DFT results

formula & symmetry & system & measured & functional & unit-cell edge length a [Å] & lattice parameter b [Å] & cell parameter along the c axis [Å] & ρ_calc [g/cm³] & mean nearest-neighbour distance [Å] & shortest O nearest-neighbour distance [Å] \\
\hline
orthorhombic HInO₂ & Pmn2₁, No. 31 & +3% uniaxial strain along [001] & HInO2 (Pmn21): a = 3.27, b = 4.56, c = 5.26 Å (diffraction, on the paper's own axes); unstrained HInO2 (Pmn21): density 6.25 g/cm³ (X-ray density) & GGA-PBEsol & 3.273 & 4.508 & 5.453 & 6.102 & 1.434 & 1.076 \\